* chalcopyrite AgAlSe2: DD-r²SCANH with spin-orbit coupling calculated band gap 2.75 eV [lab value: band gap 2.55 eV (chalcopyrite)]
* BiNiO(AsO4) (space group P-1), (100)-oriented surface: r²SCAN+U surface energy 0.53 J/m²
* Rb3K3Zn4Sn3Se13 (space group R3m): r²SCAN+rVV10 shear modulus 8 GPa, Young's modulus 19 GPa
* KCr4O8(100) slab (space group I4/m): r2SCAN meta-GGA work function 4.23 eV
* BaNb2O6 (space group Pmma): HSE06 hybrid DFT calculated band gap 3.29 eV [lab value: BaNb2O6 (C2221): band gap 3.77 eV (powder, diffuse reflectance)]
* Ba2PbUO6 (space group R-3): r²SCAN+rVV10 net magnetic moment 0.00 μB per atom
* Re2C (space group Pbcn): r2SCAN meta-GGA net magnetic moment 0.00 μB per atom
* Zn2TaN3 (space group Cmc21): DD-RSH-CAM with spin-orbit coupling calculated excess of the least direct gap over the band gap by DD-RSH-CAM 0.04 eV